Computed values

PET-OMat-S (machine-learned potential) predicts that Al2Au2HfNi2Zr in P-3m1, no. 164 (2 + 2 superlattice) has an elastic stiffness c44 of 58.50 GPa, a ν (Hill average) of 0.323, a polycrystalline longitudinal elastic wave velocity vl of 4.543 km s⁻¹, a transverse elastic wave velocity in the polycrystal of 2.325 km s⁻¹ and a θD from the mean sound velocity of 303.8 K.
r2SCAN predicts that SrLiP in P-6m2 has an elastic stiffness c44 of 20.92 GPa, a ν (Hill average) of 0.213, a polycrystalline longitudinal elastic wave velocity vl of 5.351 km s⁻¹, a transverse elastic wave velocity in the polycrystal of 3.230 km s⁻¹ and a θD from the mean sound velocity of 376.6 K.
SevenNet-0 (machine-learned potential) predicts that hexagonal O3Y2 in P-3m1, no. 164 has an elastic stiffness c44 of 64.94 GPa, a ν (Hill average) of 0.379, a polycrystalline longitudinal elastic wave velocity vl of 5.954 km s⁻¹, a transverse elastic wave velocity in the polycrystal of 2.632 km s⁻¹ and a θD from the mean sound velocity of 367.7 K. When O3Y2 (Ia-3) is measured, the Poisson's ratio is 0.3 (polycrystal, 99.99% dense, ultrasonic pulse-echo), the transverse speed of sound is 3.67 km/s (polycrystal, 99.99% dense, ultrasonic pulse-echo) and the Debye temperature is 451 K. When O3Y2 (cubic, Ia-3) is measured, the longitudinal speed of sound is 6.66 km/s (polycrystal, 298 K, resonance).
PET-MAD-S 1.6 (machine-learned potential) predicts that Nb4Pt in R-3m, no. 166 has an elastic stiffness c44 of 43.67 GPa, a highest phonon frequency at q = 0 for the cell used in the calculation of 204.8 cm^-1, a ν (Hill average) of 0.366, a polycrystalline longitudinal elastic wave velocity vl of 4.539 km s⁻¹, a transverse elastic wave velocity in the polycrystal of 2.084 km s⁻¹ and a θD from the mean sound velocity of 269.2 K.